When unstrained MoGe2 (Pnma) is measured, the volume is 15.65 Å³/atom (diffraction).
Task: estimate the TM result for β-molybdenum digermanide (space group I4/mmm) (-0.8% uniaxial strain along [110]).
Answer: volume 15 Å³ per atom

Task: estimate the LDA+U result for CaCoO₈S₂ (space group C2/m) (spins 120° spiral).
Answer: largest spin moment on one atom 2.527 μB and energy relative to the parallel start -3.439 meV per Co atom

Q: What does r2SCAN+rVV10 give for AsB₃Ga₅N₇ (space group P3m1)?
A: The density of states within about 0.4 eV of the Fermi level is 0.073 states/eV per atom.

Q: What does HSE06 hybrid DFT give for InAl4P2As3 (space group Imm2)?
A: The calculated band gap is 1.7 eV.

Task: estimate the DFT-LDA result for tetragonal strontium hafnate.
Answer: volume 13 Å³ per atom

Task: estimate the BEEF-vdW result for TiCu5 (space group F-43m).
Answer: density of states within about 0.2 eV of the Fermi level 0.713 states/eV per atom

Task: estimate the WC result for Al₂SeSn (space group I-42d) (remark: doubtful).
Answer: hole mass (harmonic mean over directions) 0.482 m_e

Q: What does DFT-LDA give for Br₆Tl₂W (space group Fm-3m) (-2% biaxial strain in the (111) plane)?
A: The density of states within about 0.2 eV of the Fermi level is 1.028 states/eV per atom.

Q: What does revTPSS give for IrNTe (space group P2₁/c)?
A: The electron effective mass is 0.67 electron masses.

As measured, Cu2CdSnSe4 (stannite, I-42m) has a band gap of 0.94 eV (300 K, direct, average or recommended value).
Task: estimate the rev-vdW-DF2+SOC result for Cu₂CdSnSe₄ (copper cadmium tin selenide) (space group C2).
Answer: calculated band gap 0.0 eV

Q: What does DFT-LDA give for Co₃GeRuSi₃ (space group R3) (-3% biaxial strain in the (0001) plane)?
A: The magnetic moment is 0.0 μB per atom.

Task: estimate the PET-OMat-S (machine-learned potential) result for As₂Ga₃P (space group P-3m1).
Answer: elastic constant C44 27.81 GPa, Poisson's ratio (Hill average) 0.358, longitudinal speed of sound in a polycrystal 4.285 km/s, transverse speed of sound in a polycrystal 2.016 km/s and elastic Debye temperature 254.1 K